Calculated properties

At the PBE+D3(BJ) level, Mo3NbS7Se (space group P3m1, No. 156) (under biaxial strain of +0.5% in the (0001) plane) shows a calculated band gap of 0.0 eV. At the GGA-PBEsol level, ordered Sc0.5In0.5N (space group R-3m, No. 166) (under biaxial strain of +1% in the (10-10) plane) shows a strain normal to the (10-10) plane of -0.587 %. At the GGA-PBE level, AsIn3Sb2 (space group I4/mmm, No. 139) (-4.5% biaxial strain in (001), no Poisson relaxation) shows a mean distance to the nearest neighbour of 2.835 Å, a shortest distance from In to its first shell of neighbours of 2.784 Å and a longest distance from In to its first shell of neighbours of 3.150 Å. According to GGA-PBE, Cu2S2Tl (space group I4/mmm, No. 139) has a density of 6.637 g/cm³, a mean distance to the nearest neighbour of 2.558 Å, a lattice constant a of 3.797 Å, a lattice constant c of 13.73 Å and a mean distance from the Cu site to its 4 nearest neighbours of 2.355 Å. Experimentally, Cu2S2Tl (I4/mmm) has a = 3.777, c = 13.379 Å (diffraction). According to GGA-PBE, AlSbV6 (space group Pm-3, No. 200) (under biaxial strain of +3% in the (111) plane) has a density of states within about 0.2 eV of the Fermi level of 1.344 states/eV per atom, an energy relative to the unstrained cell of 9.586 meV/atom and a mean in-plane stress, positive in tension of 4.447 GPa. According to MACE-MPA-0 (machine-learned potential), Fe3Ni7Pt2 (space group Pmmm, No. 47) has a bulk modulus of 215 GPa. At the DFT-LDA level, CoMn2Ni (space group P4/mmm, No. 123) (+3.6% [100]/[001] shear strain) shows a density of states within about 0.2 eV of the Fermi level of 0.986 states/eV per atom, a mean Fermi velocity of 2.450 10⁵ m/s, a spin polarisation near the Fermi level of 32.81 % and a largest spin moment on one atom of 3.135 μB. According to r2SCAN meta-GGA, Ge3C (space group P-4m2) has a density of states within about 0.2 eV of the Fermi level of 0.079 states/eV per atom. At the GGA-PBE level, AlB2Mn2 MAB phase (uniaxial strain ∥ [100]: +1%, transverse dimensions constant) shows a net magnetic moment of 0.2 μB/atom. According to PET-OMat-S (machine-learned potential), fluorite-type H2Nb (space group Fm-3m, No. 225) (remark: without LO-TO splitting) has a highest zone-center phonon frequency of 1284 cm-1. At the PBE+D3 level, Cd2ZnSe3 (space group I-4m2) (-3% biaxial strain in the (001) plane) shows a calculated smallest direct gap of 0.558 eV. In the lab, unstrained Cd2ZnSe3 (alloy, P63mc) shows a band gap of 1.99 eV (295 K, photoluminescence). At the revPBE level, HfV3O8 (space group Cm) (remark: doubtful: it includes the strain energy of another functional's geometry) shows a formation energy of -2.6 eV/atom.